First-principles data

When a sheet of WSe2 (+4% biaxial strain in its plane) is calculated with Stillinger-Weber (force field), the min. optical phonon freq. at Γ (imag. as negative) is 174.5 cm-1.
We ran DFT (PBE) on HgGaO2 [Cmmm] and found that its hole conductivity effective mass (directional harmonic mean) is 0.533 m₀.
We ran DFT (PBE) on zinc-blende InAs [F-43m] (+0.75% uniaxial strain along [111]) and found that its total energy per atom referenced to zero strain is 0.388 meV atom⁻¹ and its uniaxial tensile stress (negative in compression) is 0.589 GPa.
When InGaN2 [Cm] (-1.5% uniaxial strain along [010]) is calculated with HSE06@PBE, the calculated energy band gap is 1.31 eV. In the lab, In0.5Ga0.5N (alloy, wurtzite, P63mc) shows a band gap of 1.75 eV (film, 295 K, optical absorption).
When CsCaMnF6 [Imma] is calculated with PBE+U, the cell volume per atom is 18.7 Å³ per atom.
When MgTiO3 [Cm] is calculated with DFT-LDA, the cell volume per atom is 9.5 Å³ per atom. In the lab, MgTiO3 (R-3) shows a volume of 10.25 Å³/atom (diffraction).
We ran PBE+U on Gd2NdRhGa10 [Pmmm] and found that its E_form is -0.56 eV per atom.
We ran DFT (PBEsol) on In3Hg5O4 [Cm] and found that its mass per unit volume is 9.208 g/cm^3, its mean nearest-neighbor separation is 2.194 angstrom, its lattice parameter a is 6.193 angstrom, its length of lattice vector b is 7.626 angstrom, its unit-cell edge length c is 11.20 angstrom and its conventional unit-cell parameter β is 105.7 °.
We ran DFT (PBE) on In2GaNAs2 [Imm2] and found that its incompressibility is 65 GPa.
We ran SevenNet-l3i5 (machine-learned potential) on In4GaP4As [Cm] (+1% (001) biaxial strain) and found that its cell volume per atom is 26.2 Å³ per atom.
We ran DFT (PBEsol) on L21 Ru2FeSn (-1.2% (001) biaxial strain) and found that its mass per unit volume is 10.88 g/cm^3, its mean nearest-neighbor separation is 2.654 angstrom, its d_min(Ru–first shell) is 2.654 angstrom, its d_max from Ru to its first coordination shell is 2.654 angstrom and its strain component in the direction normal to (001) is 1.401 %.
We ran DFT (PBE) on PbMg5SeTe5 [P3m1] and found that its cell volume per atom is 35.0 Å³ per atom.
When rocksalt SnTe [Fm-3m] (+1.5% (001) biaxial strain) is calculated with r2SCAN meta-GGA, the calculated energy band gap is 0.21 eV. Experiment gives unstrained SnTe (NaCl type, Fm-3m) a band gap of 0.18 eV (300 K).
We ran DFT (PBE) on Lu4Bi3P [Pm-3m] (remark: doubtful) and found that its longitudinal sound speed in the polycrystalline material is 3.208 km/s, its S-wave velocity of the polycrystalline material is 1.787 km/s and its Debye temperature ΘD from the average sound velocity is 195.2 K.
We ran BLYP on ordered NiP0.5As0.5 [P-6m2] (+3% equibiaxial strain in (0001), other strain components zero) and found that its density of electronic states g(E) within roughly 0.2 eV on either side of the Fermi level is 0.680 states/eV per atom, its total energy per atom referenced to zero strain is 19.39 meV atom⁻¹ and its average of the two in-plane principal stresses (tension taken as positive) is 7.017 GPa.
When NbMoN2 [Pmm2] is calculated with DFT (PBEsol), the E_form is -0.98 eV per atom.